DFT results

PBEsol gives ZnY6SiN8 in Pm an average electron effective mass of 0.38 m0.

LDA predicts that 2H-carborundum (-1.5% uniaxial strain along [11-20]) has a mean atomic volume of 10.0 Å³ per atom. In the lab, unstrained SiC (P63mc) shows a volume of 10.34 Å³/atom (diffraction).

PBE predicts that ZrTi3O8 in Cmmm has an a of 6.626 Å, a unit cell dimension b of 6.683 Å, a c of 6.098 Å, a mass density of 4.463 g/cm³ and a mean NN distance of 1.978 Å.

PBE+D3(BJ) gives SnZrS4 in P-3m1 a mean atomic volume of 22.1 Å³ per atom.

PBE+SOC gives AuCu3-type Ga3Sc (on the lattice of ScAl3) a N(E) within ~0.2 eV of EF of 0.418 states/eV per atom and a mean Fermi velocity ⟨vF⟩ of 6.895 10⁵ m/s.

PBE gives orthorhombic CoCs2Se2 in Ibam (remark: not the ground state) a calculated band gap Eg of 0.00 eV.

SevenNet-0 (machine-learned potential) predicts that Pb2LaTaO6 in Amm2 (remark: without LO-TO splitting) has a top zone-centre optical mode of 790 1/cm.

PBEsol predicts that tetragonal PtCoFe6 in P4/mmm (+1% biaxial strain in the (001) plane) has a N(E) within ~0.2 eV of EF of 0.625 states/eV per atom, an electron spin polarization in an energy window around EF of -39.96 %, a highest spin moment of any atom of 2.700 μ_B, an E_strain of 1.325 meV per atom and an average in-plane normal stress (+ tensile, − compressive) of 1.989 GPa.